Calculated properties

With GGA-PBEsol, we obtain for cubic Zn4TeO3 [No. 215] a shear sound speed (polycrystalline) of 2.136 km/s and a Debye temperature (elastic) of 290.7 K.
With PET-OMAD-S (machine-learned potential), we obtain for rhombohedral TiAl2B6 [No. 166] a shear sound speed (polycrystalline) of 6.577 km/s and a Debye temperature (elastic) of 1063 K.
Calculations on tetragonal Mg2RhAu [No. 123] with GGA-PBEsol yield a shear sound speed (polycrystalline) of 2.452 km/s and a Debye temperature (elastic) of 325.5 K.
With GGA-PBEsol, we obtain for wurtzite AlN [No. 186] a shear sound speed (polycrystalline) of 6.061 km/s and a Debye temperature (elastic) of 915.8 K. Experimentally, it has a transverse speed of sound of 6.4 km/s (from the single-crystal elastic constants) and a Debye temperature of 966 K (single crystal, from elastic constants, average of measured single-crystal elastic constants).